Simulation summary

Calculations on trigonal O3Rb2Te in P321 (-1.5% equibiaxial strain in (0001)) with DFT-HSE06 yield a lattice constant a of 6.467 Å, a unit cell dimension c of 7.670 Å, a mass per unit volume of 4.143 g/cm³, an average nearest-neighbor distance ⟨dNN⟩ of 2.202 Å, a shortest Rb–neighbor distance in the first coordination shell of 2.834 Å and a largest Rb–ligand distance in the first coordination shell of 3.245 Å.
With DFT-PBEsol, we obtain for cubic CuPt7 in Fm-3m a lowest zone-center optical phonon frequency (negative if imaginary) of 86.92 cm⁻¹.
Calculations on tetragonal CuNiSi2Zr in I-4m2 with DFT-PBEsol yield a D(E) averaged from about 0.2 eV below to about 0.2 eV above EF of 0.276 states/eV per atom, a G_VRH of 92.03 GPa, a Hill-averaged Young's modulus of 234.8 GPa, a C11 of 267.0 GPa, a C12 of 112.0 GPa and a C13 of 131.1 GPa.
Calculations on orthorhombic Al4Mo3Rh in Cmmm with DFT-PBEsol yield a D(E) averaged from about 0.2 eV below to about 0.2 eV above EF of 0.600 states/eV per atom, a G_VRH of 74.45 GPa, a Hill-averaged Young's modulus of 197.1 GPa, a Hill-averaged Poisson ratio of 0.324, a polycrystalline longitudinal sound velocity of 6.335 km/s and a transverse elastic wave velocity in the polycrystal of 3.233 km/s.
With HSEsol, we obtain for hexagonal MoN2Zn in P63/mmc a calculated smallest valence-to-conduction band gap at the same k-point of 2.349 eV.
With PET-OMat-S (machine-learned potential), we obtain for hexagonal GaIrNb in P-62m a G_VRH of 87.65 GPa, a Hill-averaged Young's modulus of 229.1 GPa, a C11 of 326.1 GPa, a C12 of 164.0 GPa, a C13 of 113.6 GPa and a C33 of 346.6 GPa.
Calculations on tetragonal Al2PtV in P4/mmm with DFT-HSE06 yield a formation enthalpy of -0.7 eV/atom.
Calculations on InAlTe3 in R32 with DFT-PBEsol (remark: without LO-TO splitting) yield a highest-frequency Γ mode without LO–TO splitting of 254 cm⁻¹.
With DFT-HSE06, we obtain for tetragonal FeNb5 in P4/mmm (+0.8% equibiaxial strain in (001)) a D(E) averaged from about 0.2 eV below to about 0.2 eV above EF of 0.848 states/eV per atom, a spin polarization around the Fermi energy of 3.27 %, a max. atomic spin moment ms of 2.878 μB, a total energy per atom referenced to zero strain of 1.504 meV per atom and an average in-plane stress (σxx + σyy)/2 (tensile > 0) of 1.755 GPa.
Calculations on Y2CBr2 in R-3m with PET-OMat-S+D3(BJ) (machine-learned potential) yield a volume per atom of 23 Å^3/atom.
With DFT-PBEsol, we obtain for tetragonal N2TiZn in I-42d (+3.38% [001]/[100] shear strain) a lowest zone-center optical phonon frequency (negative if imaginary) of 151.5 cm⁻¹, an average high-frequency dielectric constant of 8.219 and a zero-frequency electronic refractive index (directional average) of 2.867.
Experiment gives unstrained MnPtF6 (R-3) a volume of 13.30 Å³/atom (diffraction). With PET-OMat-S (machine-learned potential), we obtain for MnPtF6 in R-3 (+2% uniaxial strain along [11-20]) a volume per atom of 15 Å^3/atom.
Calculations on Ba2NbS2Se2 in I4/mmm with PET-OMat-S (machine-learned potential) yield a formation enthalpy of -1.6 eV/atom.
With PET-OMat-S (machine-learned potential), we obtain for tetragonal Ga2Sc3Zn in P4/mmm a C44 of 72.53 GPa, a Hill-averaged Poisson ratio of 0.304, a polycrystalline longitudinal sound velocity of 4.912 km/s, a transverse elastic wave velocity in the polycrystal of 2.607 km/s and a Debye temperature (elastic) of 325.9 K.
Calculations on ScAlPAs in R3m (+1% biaxial strain in the (11-20) plane) with DFT (LDA) yield a calculated smallest valence-to-conduction band gap at the same k-point of 1.298 eV.
With MGGAC, we obtain for AuGaSe2 in P42/m a direction-averaged hole mass mh (harmonic mean) of 1.088 m_0.